Q: What does DFT-PBEsol give for BaAg4La [#216]?
A: The volume is 23.2 Å³ per atom.

Task: estimate the DFT-PBEsol result for Eu2Cu2SiGe [P-6m2].
Answer: bulk modulus 72 GPa

Q: What does DFT-PBEsol give for Pb3SnSe2S2 [#12]?
A: The volume is 26.5 Å³ per atom.

Q: What does DFT-PBEsol give for Zr4Fe2Pt2Bi3Sb [#5]?
A: The bulk modulus is 136 GPa.

Q: What does TM give for beta-MoNi4?
A: The volume is 11.3 Å³ per atom.
As measured, it has a volume of 11.66 Å³/atom (diffraction).

Q: What does DFT (LDA) give for TaTe4 [P4/mcc]?
A: The volume is 28.1 Å³ per atom.
Experiment gives TaTe4 (P4cc) a volume of 28.89 Å³/atom (diffraction).

Q: What does MACE-MPA-0 (machine-learned potential) give for Mn3Pb [#225] (at the lattice parameters of Mn3Ge) (remark: without LO-TO splitting)?
A: The top optical phonon is 301 cm⁻¹.

Task: estimate the DFT-r2SCAN result for AgScTe2 [#115].
Answer: volume 34.0 Å³ per atom

Q: What does DFT-PBEsol give for LaRh2Zn2B [#123]?
A: The resistivity at 300 K is 20.2 μΩ cm.

Task: estimate the DFT-HSE06 result for BeZn5S4Te2 [Cm].
Answer: calculated band gap 1.90 eV

Task: estimate the DFT-r2SCAN result for Sn2Ge5C [#160].
Answer: energy of formation 0.45 eV per atom

Q: What does HISS give for Ta4TiN5 [#187]?
A: The calculated band gap is 0.00 eV.

Q: What does TM give for Mo2Ru4AgAl [#166] (-1.2% uniaxial deformation along [0001])?
A: The volume is 14.3 Å³ per atom.

Q: What does DFT-r2SCAN give for LaGa3Al [I4mm]?
A: The resistivity times mean free path, ρλ (along c) is 35.54 10⁻¹⁶ Ω m².

Task: estimate the DFT-PBEsol result for SrCaIr4Ge4 [Cmmm].
Answer: volume 18.1 Å³ per atom

Task: estimate the SCAN0 result for In5PAs2Sb2 [#44].
Answer: calculated band gap 0.93 eV

Q: What does DFT-r2SCAN give for Ti2VCu [P42/mmc]?
A: The density is 6.073 g/cm³, the mean distance to the nearest neighbour is 2.475 Å, the lattice constant a is 4.875 Å, the lattice constant c is 4.837 Å and the mean distance from the Cu site to its 12 nearest neighbours is 2.718 Å.

Task: estimate the DFT-r2SCAN result for stannite Cu2HgSnS4.
Answer: lattice constant a 5.587 Å, lattice constant c 10.93 Å, density 5.593 g/cm³ and mean distance to the nearest neighbour 2.357 Å
As measured, it has a = 5.58, c = 10.86 Å (single crystal, 296 K, single-crystal XRD) and a density of 5.66 g/cm³ (tetragonal, X-ray density).

Q: What does DFT-r2SCAN give for Li2Al2SSe3 [#5]?
A: The volume is 22.3 Å³ per atom.

Task: estimate the DFT-HSE06 result for TlRbBi2S4 [#5] (at the lattice parameters of CsRbBi2S4) (remark: without LO-TO splitting).
Answer: top optical phonon 313 cm⁻¹

Q: What does DFT (LDA) give for Al4SbAs3 [#221]?
A: The volume is 19.0 Å³ per atom.

Task: estimate the PET-MAD-S 1.6 (machine-learned potential) result for Ca8Zn3Ag [P422].
Answer: lowest optical phonon at the zone centre (negative if imaginary) 26.37 cm⁻¹

Q: What does DFT-r2SCAN give for AgSn2 [#225]?
A: The lowest optical phonon at the zone centre (negative if imaginary) is 85.66 cm⁻¹.

Q: What does DFT-PBEsol give for magnetite (Fe3O4) (-3% uniaxial deformation along [001]) (remark: doubtful)?
A: The lowest optical phonon at the zone centre (negative if imaginary) is 168.2 cm⁻¹.